Computed values

With DFT-PBEsol, we obtain for ZrTa3C3Si in No. 160 a near-Fermi-level density of states (DOS, window half-width ≈ 0.2 eV) of 0.470 states/eV per atom.
Calculations on SnGe2SiSe8 in P-4 with MACE-MPA-0 (machine-learned potential) yield a formation energy from the elements of -0.32 eV per atom.
With DFT-HSE06, we obtain for Cd2Mg3S3Se2 in Imm2 (+1.6% biaxial strain in the (010) plane, other dimensions held) a theoretical min. direct gap of 2.764 eV.
With PET-OMat-S (machine-learned potential), we obtain for Sb4Te3 in No. 166 (+3.6% shear, axes [11-20] and [0001]) an E_strain of 2.081 meV/atom and a shear stress τ of 0.571 GPa.
With DFT-r2SCAN, we obtain for MnB4 in No. 71 (under biaxial strain of +1.2% in the (100) plane) a cell volume per atom of 7.4 Å³/atom. In the lab, unstrained MnB4 (C2/m) shows a volume of 7.33 Å³/atom (diffraction).
Calculations on K2Ge2F4ICl in Pm with DFT-PBEsol (remark: doubtful) yield a harmonic average of the effective mass of holes over crystal directions of 0.624 m0.
Calculations on La2Pt8NiPd in P6/mmm with HSEsol yield a theoretical energy band gap of 0.00 eV.
Calculations on Sc3SiSe2 in C2/m (C2/m order) with MACE-MPA-0 (machine-learned potential) yield a formation energy from the elements of -1.37 eV per atom.
Calculations on delafossite AgAlO2 in R-3m (-0.75% uniaxial strain along [11-20]) with DFT-r2SCAN yield a median optical transition energy of 5.380 eV, an E_strain of 0.621 meV/atom and a uniaxial stress (+ tensile, − compressive) of -2.232 GPa.
Calculations on PbCdSTe in R3m (-1.5% biaxial strain in the (0001) plane) with DFT-HSE06 yield a strain along the (0001) plane normal of 1.497 %.
Calculations on BaCaAg2As2 in No. 164 (+1.5% axial strain along [11-20] at fixed cross-section) with BEEF-vdW (remark: doubtful: the gap is so narrow that the bands may be crossed or inverted) yield a theoretical energy band gap of 0.03 eV.
With PET-OMAD-S (machine-learned potential), we obtain for BaCdPt in No. 129 (under biaxial strain of +2.4% in the (001) plane) a cell volume per atom of 26.7 Å³/atom.
Calculations on Y2Cu2Ge in No. 65 with BEEF-vdW yield a cell volume per atom of 20.1 Å³/atom.
Calculations on Cu2ZnGeTe4 in No. 42 with HSE12s yield a theoretical energy band gap of 0.44 eV.
Calculations on Co5Ni3Pt2 in No. 38 (+2.25% shear, axes [010] and [001]) with DFT-HSE06 yield a magnetization M of 1.35 μB/atom.
Calculations on C5N4 in No. 161 (P = 3 GPa) with HLE17 yield a theoretical min. direct gap of 6.085 eV.
With DFT-PBEsol, we obtain for Pd2Co3Ni2 in No. 160 (under biaxial strain of -2% in the (11-20) plane) a cell volume per atom of 11.5 Å³/atom.
Calculations on PdAuSn2 in No. 164 (P = 2 GPa) with DFT-HSE06 yield a theoretical energy band gap of 0.00 eV.
Calculations on KAuCdS2 in No. 13 (-0.5% uniaxial strain parallel to [100]) with DFT-HSE06 yield a theoretical energy band gap of 2.99 eV.
Calculations on ordered SnS0.25Se0.75 in No. 12 (-1.6% uniaxial strain parallel to [001]) with PET-MAD-S 1.6 (machine-learned potential) yield a cell volume per atom of 26.6 Å³/atom.
With mBEEF, we obtain for CaLaSn4 in No. 216 a formation energy from the elements of -0.46 eV per atom.
Calculations on Si in Ia-3 with DFT-PBEsol yield a lowest ω_opt(Γ) (< 0 if imaginary) of 149.2 cm⁻¹.
With DFT-r2SCAN, we obtain for Sr3Zn4Si2 in C2/m a smallest first-neighbour distance of silicon of 2.461 Å and a longest center-to-vertex distance in the Si coordination polyhedron of 2.492 Å.
With DFT-r2SCAN, we obtain for RbCrTe2 in No. 15 a formation energy from the elements of -0.64 eV per atom.
With HSE06+D3, we obtain for C6H4Br2S in No. 14 a theoretical energy band gap of 3.64 eV.
Calculations on Ta2HfVC3 in No. 8 with DFT-r2SCAN yield a R(589 nm) of 51.73 %, a real refractive index (589 nm) of 3.524 and a real refractive index (193 nm) of 2.067.
With MVS, we obtain for Fe2B in No. 140 (P = 3 GPa) a magnetization M of 1.53 μB/atom. In the lab, Fe2B (I4/mcm) at ambient pressure shows a saturation moment per atom of 1.27 μB (0 K, absolute saturation).
With AM05, we obtain for face-centered cubic Al (+3.38% shear, axes [001] and [110]) a near-Fermi-level density of states (DOS, window half-width ≈ 0.2 eV) of 0.380 states/eV per atom and a mean magnitude of the group velocity on the Fermi surface of 14.65 10⁵ m/s.
With GW (G0W0 from HSE06), we obtain for Cu2In2Te3S in No. 5 (+0.8% uniaxial strain parallel to [001]) a theoretical energy band gap of 0.97 eV.
With HSE06+D3, we obtain for LaClAt2 in R3m a theoretical min. direct gap of 2.989 eV and a harmonic average of the effective mass of holes over crystal directions of 0.544 m0.
Calculations on BaMgZn2 in No. 160 (+2% uniaxial strain parallel to [0001]) with TM yield a near-Fermi-level density of states (DOS, window half-width ≈ 0.2 eV) of 0.755 states/eV per atom and a mean magnitude of the group velocity on the Fermi surface of 4.049 10⁵ m/s.
Calculations on Sn2PtS6 in No. 12 (under biaxial strain of -1.5% in the (001) plane) with HSE06+D3 yield a theoretical energy band gap of 2.29 eV.